{"compound": "Zn3WN4", "space_group": "Pmn21", "system": "-3.6% biaxial strain in the (100) plane, other dimensions held", "method": "PBE0@PBE", "calculated smallest direct gap [eV]": 5.039}
{"compound": "wurtzite zinc telluride", "space_group": "P63mc, no. 186", "method": "revPBE+D3(BJ)", "volume [Å3/atom]": 27.8, "expt.": "volume 27.59 Å³/atom (diffraction)"}
{"compound": "cadmium fluoride (CdF2)", "space_group": "P42/mnm, no. 136", "system": "biaxial ε_∥ = -1.2%, (001) plane", "method": "PBEsol", "remark": "doubtful", "m_h* (harmonic average over directions) [m_e]": 2.590}
{"compound": "D022 NbGa3", "system": "pressurized to 5 GPa", "method": "PBE", "remark": "without LO-TO splitting", "highest phonon wavenumber at q = 0 (without LO–TO splitting) [cm-1]": 260}
{"compound": "ScAlN2", "space_group": "R-3m, no. 166", "method": "PET-OMAD-S (machine-learned potential)", "stiffness matrix element C44 [GPa]": 129.4, "ν_H": 0.232, "polycrystalline P-wave velocity [km s⁻¹]": 9.950, "v_t (polycrystal) [km s⁻¹]": 5.881, "elastic Debye temperature θ_D [K]": 908.6}
{"compound": "zincblende magnesium telluride", "method": "PET-OMat-S (machine-learned potential)", "volume [Å3/atom]": 34.5, "expt.": "MgTe (P63mc): volume 33.00 Å³/atom (diffraction)"}
{"compound": "Zr2Ti2Si3Ge", "space_group": "Pm", "system": "+1.2% biaxial strain in the (100) plane", "method": "PBE", "longest center-to-vertex distance in the Si coordination polyhedron [angstrom]": 2.983, "strain component in the direction normal to (100) [%]": -0.899}
{"compound": "rutile tungsten dioxide", "system": "biaxial ε_∥ = -3%, (001) plane", "method": "LDA", "a-axis lattice constant [angstrom]": 4.790, "c lattice constant [angstrom]": 2.735, "ρ [g/cm³]": 11.42, "nearest-neighbor distance averaged over all atoms [angstrom]": 1.917, "shortest W nearest-neighbour distance [angstrom]": 1.917, "longest center-to-vertex distance in the W coordination polyhedron [angstrom]": 2.008, "expt.": "unstrained WO2 (P21/c): density 10.8 g/cm³"}
{"compound": "InFeNAs", "space_group": "P3m1", "method": "r²SCAN+rVV10", "remark": "doubtful", "⟨v_F⟩ [10⁵ m/s]": 5.836}
{"compound": "double perovskite Ba2MnMoO6", "space_group": "Fm-3m, no. 225", "method": "PBE+U", "total magnetic moment per atom [μB per atom]": 0.00}
{"compound": "Mg2In2O5", "space_group": "P63/mmc, no. 194", "method": "PBE", "calculated smallest direct gap [eV]": 1.618}
{"compound": "WMo3O12", "space_group": "Pm, no. 6", "system": "biaxial ε_∥ = +1%, (001) plane", "method": "rVV10", "m_h* (harmonic average over directions) [m_e]": 1.843, "strain energy per atom [meV atom⁻¹]": 1.867, "average in-plane stress (tensile positive) [GPa]": 2.246}
{"compound": "bcc ruthenium", "method": "PBEsol", "N(E) within ~0.2 eV of E_F [states/eV per atom]": 1.872, "⟨v_F⟩ [10⁵ m/s]": 3.812}
{"compound": "Hf4Se5Te3", "space_group": "Cm, no. 8", "system": "Cm-type order, 54% pairs of dissimilar atoms", "method": "PBE+D3(BJ)", "calculated bandgap [eV]": 0.00}
{"compound": "GeSiS2Se2", "space_group": "C2, no. 5", "system": "C2-type order, 67% pairs of dissimilar atoms", "method": "PET-OMAD-S (machine-learned potential)", "volume [Å3/atom]": 24.4}
{"compound": "cobalt(II) telluride (CoTe)", "space_group": "P63/mmc, no. 194", "method": "PET-OMat-S (machine-learned potential)", "formation energy per atom [eV per atom]": -0.06, "expt.": "formation enthalpy -38 kJ/mol (298 K)"}
{"compound": "GePtS2Se2", "space_group": "P2/m", "method": "rVV10", "calculated smallest direct gap [eV]": 0.241}
{"compound": "Mo2S3Se", "space_group": "P-6m2", "system": "P-6m2 order with 15% unlike pairs", "method": "r2SCAN", "remark": "doubtful: it includes the strain energy of another functional's geometry", "formation energy per atom [eV per atom]": -0.90}
{"compound": "TaAl2", "space_group": "P6222, no. 180", "method": "EAM (force field)", "volume [Å3/atom]": 17.4}
{"compound": "PbZnI4", "space_group": "P3m1, no. 156", "system": "biaxial ε_∥ = -2.4%, (0001) plane", "method": "PBE+D3(BJ)", "volume [Å3/atom]": 34.9}
{"compound": "VNbS4", "space_group": "Cmmm, no. 65", "method": "PBEsol", "a-axis lattice constant [angstrom]": 8.217, "b [angstrom]": 8.279, "c lattice constant [angstrom]": 3.216, "ρ [g/cm³]": 4.131, "nearest-neighbor distance averaged over all atoms [angstrom]": 2.331, "shortest Nb nearest-neighbour distance [angstrom]": 2.399}
{"compound": "KCu3O2", "space_group": "R-3m, no. 166", "method": "SevenNet-l3i5 (machine-learned potential)", "stiffness matrix element C44 [GPa]": 3.36, "ν_H": 0.449, "polycrystalline P-wave velocity [km s⁻¹]": 3.682, "v_t (polycrystal) [km s⁻¹]": 1.118, "elastic Debye temperature θ_D [K]": 146.2}
{"compound": "zincblende gallium nitride", "system": "biaxial ε_∥ = +0.8%, (001) plane", "method": "HSE06@PBE", "calculated bandgap [eV]": 2.91, "expt.": "unstrained GaN (cubic, F-43m): band gap 3.3 eV"}
{"compound": "Nb2W2Mo", "space_group": "Cm, no. 8", "system": "under biaxial strain of +3% in the (001) plane, other dimensions fixed", "method": "LDA", "N(E) within ~0.2 eV of E_F [states/eV per atom]": 0.549}
{"compound": "AlIn3Sb4", "space_group": "P-43m, no. 215", "method": "r2SCAN", "remark": "without LO-TO splitting", "highest phonon wavenumber at q = 0 (without LO–TO splitting) [cm-1]": 291}
{"compound": "Ag3NbS4", "space_group": "P-43m", "method": "r2SCAN", "remark": "without LO-TO splitting", "highest phonon wavenumber at q = 0 (without LO–TO splitting) [cm-1]": 390}
{"compound": "zinc oxide (ZnO)", "method": "WC", "m_h* (harmonic average over directions) [m_e]": 0.399, "expt.": "hole mass 0.59 m_e (wurtzite)"}
{"compound": "SiSe2", "space_group": "Ibam", "system": "-1.5% biaxial strain in the (100) plane", "method": "PBE+D3(BJ)", "remark": "without LO-TO splitting", "highest phonon wavenumber at q = 0 (without LO–TO splitting) [cm-1]": 498, "expt.": "unstrained SiSe2 (bulk chain structure of edge-sharing tetrahedra, Ibam): highest zone-centre phonon 515 cm⁻¹ (Raman)"}
{"compound": "SnBiSbTe4", "space_group": "R3m", "method": "rVV10", "lowest optical-branch frequency at the BZ center (negative for an imaginary mode) [cm-1]": 30.12}
{"compound": "LuFe6Ge3Si3", "space_group": "P-6m2, no. 187", "system": "antiferromagnetic order between adjacent (0001) planes", "method": "PBE", "N(E) within ~0.4 eV of E_F [states/eV per atom]": 0.741, "largest atomic spin magnetic moment [μB]": 1.396}
{"compound": "half-Heusler lithium zinc phosphide", "method": "PBEsol", "m_e* [m_e]": 0.31}
{"compound": "LiErTa", "space_group": "P63/mmc", "method": "PBE", "N(E) within ~0.2 eV of E_F [states/eV per atom]": 2.406, "electron spin polarization in an energy window around E_F [%]": -55.29, "largest atomic spin magnetic moment [μB]": 2.563}